| crystal | space group | case | method | remark | atomic volume [Å^3/atom] | observed |
|---|---|---|---|---|---|---|
| Hg2Zn3Se4Te | R3m | at 8 GPa | Stillinger-Weber (force field) | - | 23 | - |
| CaP₂ | P2₁/m | - | DFT-HSE06 | doubtful: it relaxed to a cell whose proportions differ from the given one's by over 8% | 20 | - |
| CdHg₃Zn₄S₈ | P3m1 | - | DFT (LDA) | - | 22 | - |
| ZrCu₂Ga | P6₃/mmc | - | r²SCAN+SOC | - | 15 | - |
| KSnS₃ | P1̄ | biaxially strained by -3% in the (001) plane | DFT-PBEsol | - | 26 | - |
| Y₂NiAuC | P4/mmm | - | DFT (LDA) | - | 17 | - |
| BaSr3CaTe5 | Cm | - | DFT-r2SCAN | - | 38 | - |
| TiGeTe | P4/nmm | - | DFT-PBEsol | - | 19 | - |
| magnesium cyanamide | Pnma | - | DFT-PBEsol | - | 11 | - |
| BaSrPd₂Ge₆ | Amm2 | - | DFT-PBEsol | - | 21 | - |
| CaCu5-type SrPt₅ | - | - | DFT-PBEsol | - | 18 | volume 18.35 Å³/atom (diffraction) |
| Ni4N | Pm-3m | - | PET-OMat-S (machine-learned potential) | - | 10 | - |
| CuAg3O2 | C2/m | - | DFT-PBEsol | - | 14 | - |
| KSr₂O₆I | R3̄ | biaxially strained by -0.75% in the (112̄0) plane | DFT (LDA) | doubtful: the cells may differ in a second way, such as a distortion that only some of them made, so their differences needn't come from the stated change | 15 | - |
| Ba3Sc2ZrS5O4 | P1 | - | MACE-MPA-0 (machine-learned potential) | - | 21 | - |
| Pd₃Cd | Pmm2 | - | DFT-HSE06 | - | 16 | - |
| Mg₂Sn₄Se₅Te | P3m1 | - | DFT-r2SCAN | - | 26 | - |
| tetragonal lanthanum niobate | - | biaxially strained by +0.8% in the (001) plane | WC | - | 14 | unstrained LaNbO4 (C2/c): volume 13.85 Å³/atom (diffraction) |
| Ba₂P | Fm3̄m | - | HISS+SOC | - | 37 | - |
| Ga₅N₂Sb₃ | R3m | - | HISS | - | 21 | - |
| boron monoselenide | R3̄m | - | r²SCAN+rVV10 | - | 16 | - |
| Al₆PAs₅ | P4̄m2 | P = 4 GPa | PET-OMat-S (machine-learned potential) | - | 22 | - |
| GeCu | P6₃/mmc | - | DFT-PBEsol | - | 15 | - |
| In3GaTe2S2 | Cm | - | r²SCAN+D3(BJ) | - | 31 | - |